First-principles data

| formula | space group | system | method | remark | V/N [Å³ per atom] | measured |
|---|---|---|---|---|---|---|
| baddeleyite-type HfO2 | - | pressurized to 2 GPa | r²SCAN | - | 11.4 | HfO2 (P21/c) at ambient pressure: volume = 11.53 Å³/atom (diffraction) |
| AuAg4Sn | Pm | - | N12 | - | 18.2 | - |
| ZnMgO2 | P-4m2 | (001) in-plane biaxial strain of +2% | rigid-ion Morse (force field) | - | 11.9 | - |
| Ca2N2Se | C2/c | - | PET-MAD-S 1.6 (machine-learned potential) | - | 18.8 | - |
| CdLi4N2 | R-3m | - | PET-OMat-S (machine-learned potential) | - | 11.2 | - |
| MgCdO2 | I-42d | - | HSE06 | - | 13.9 | - |
| Au5Sr | F-43m | - | r²SCAN | - | 20.5 | Au5Sr (P6/mmm): volume = 21.10 Å³/atom (diffraction) |
| CdNaCsSe2 | I-4m2 | - | r2SCAN+D3(BJ) | - | 30.1 | - |
| L21 ZnNi2Ge | - | - | r²SCAN | - | 11.8 | - |
| ScZr3Sb2 | P-4m2 | - | PET-OMAD-S (machine-learned potential) | - | 21.9 | - |
| In2AuLaSi | Imm2 | - | r²SCAN | - | 23.3 | - |
| Mg8SeSTe6 | Pm | [010] axis strained uniaxially by +2% | r²SCAN | - | 31.4 | - |
| Al3CuRu2 | P4/mmm | - | r²SCAN | - | 13.2 | - |
| Zn2Mg3O5 | R-3m | - | rigid-ion Morse (force field) | - | 9.3 | - |
| GaNb5 | P2/m | - | HISS | - | 17.3 | - |
| In3GaAs2Bi2 | Pmm2 | - | GGA-PBEsol | - | 31.3 | - |
| Mg2K2PAs | P4mm | - | mBEEF | - | 25.8 | - |
| ZnAlBO4 | I-4 | +1.6% biaxial strain in the (001) plane | r2SCAN+D4 | - | 10.1 | - |
| GaAuYMg | F-43m | - | PET-MAD-S 1.6 (machine-learned potential) | - | 20.5 | - |
| Co2MgCa2 | Immm | - | HSE06 | doubtful | 24.2 | - |
| In2AlNAs2 | I-4m2 | +1% biaxial strain in the (001) plane | PET-OMat-S (machine-learned potential) | - | 22.7 | - |
| V4MoZr | F-43m | - | mBEEF | - | 15.1 | - |
| Bi2OS2 | Ibam | - | mBEEF | - | 22.5 | - |
| CrFe4Ni | F-43m | - | GGA-PBEsol | doubtful | 11.1 | - |
| AlGaN2 | P3m1 | (10-10) in-plane biaxial strain of +1.2% | GGA-PBEsol | - | 11.1 | - |
| TlAgSe | Pnma | (010) in-plane biaxial strain of -1.6% | PET-OMAD-S (machine-learned potential) | - | 23.1 | unstrained TlAgSe (Pnma): volume = 25.11 Å³/atom (diffraction) |
| GeSi2 | I41/amd | +0.8% biaxial strain in the (001) plane | GFN1-xTB (tight binding) | - | 23.0 | - |
| WCaO4 | P2/c | (100) in-plane biaxial strain of -1.6% | r²SCAN | - | 12.5 | unstrained WCaO4 (I41/a): volume = 13.03 Å³/atom (diffraction) |
| Ga6CuCa | P4/mmm | - | MACE-MPA-0 (machine-learned potential) | - | 19.0 | - |
| PdCu2Sn4 | R-3m | - | r2SCAN+SOC | - | 20.4 | - |
| HgLaMg2P3 | P6_3/mmc | [11-20] axis strained uniaxially by +2.4% | LDA | - | 23.5 | - |
| GaLa3O | Pm-3m | - | WC | - | 24.2 | - |